Formula; Symmetry; Theory; Volume by a learned potential, on a structure that it relaxed and DFT didn't [Å³ per atom]; Formation energy by a learned potential, on a structure that it relaxed and DFT didn't [eV per atom]; Energy above rivals by a learned potential, on a structure that it relaxed and DFT didn't [meV per atom]; measured
Zr₃Nb₂Si₃B; P6₃/mcm; a learned potential, on a structure that the potential relaxed and DFT didn't; 16.04; -0.865; 45; -
ZrSn; Fm3̄m; a learned potential, on a structure that the potential relaxed and DFT didn't; 24.14; -0.426; 230; -
HoCoPd6; Fm-3m; a learned potential, on a structure that the potential relaxed and DFT didn't; 15.35; -0.442; 46; -
ZrOS; R3̄m; a learned potential, on a structure that the potential relaxed and DFT didn't; 17.22; -2.527; 302; ZrOS (P213): volume 15.40 Å³/atom (diffraction)
Sr₂RhH₂; I4/mmm; a learned potential, on a structure that the potential relaxed and DFT didn't; 20.78; -0.411; 50; -
Ti₆RhIn; Pm3̄; a learned potential, on a structure that the potential relaxed and DFT didn't; 16.74; -0.248; 76; -
Zr₃Ti₂Si₃B; P6₃/mcm; a learned potential, on a structure that the potential relaxed and DFT didn't; 15.87; -0.851; 62; -
SrLaPt₂; P2₁/m; a learned potential, on a structure that the potential relaxed and DFT didn't; 25.32; -0.944; -20; -
NaMgP; P6₃mc; a learned potential, on a structure that the potential relaxed and DFT didn't; 19.31; -0.646; 102; -
Y2GeO2; I4/mmm; a learned potential, on a structure that the potential relaxed and DFT didn't; 18.61; -2.725; 206; -
Nb₆RhIn; Pm3̄; a learned potential, on a structure that the potential relaxed and DFT didn't; 17.55; -0.166; 25; -
TiAuSn; F4̄3m; a learned potential, on a structure that the potential relaxed and DFT didn't; 20.70; -0.279; 104; -
Y₂Pd₂In; Cmmm; a learned potential, on a structure that the potential relaxed and DFT didn't; 21.95; -0.904; 35; -
Na₂ZnMnO₄; P2/c; a learned potential, on a structure that the potential relaxed and DFT didn't; 10.21; -1.898; 2; -
YNiRhPt3; P-6m2; a learned potential, on a structure that the potential relaxed and DFT didn't; 16.63; -0.550; 120; -
NbGeB; Cmcm; a learned potential, on a structure that the potential relaxed and DFT didn't; 12.42; -0.456; 131; -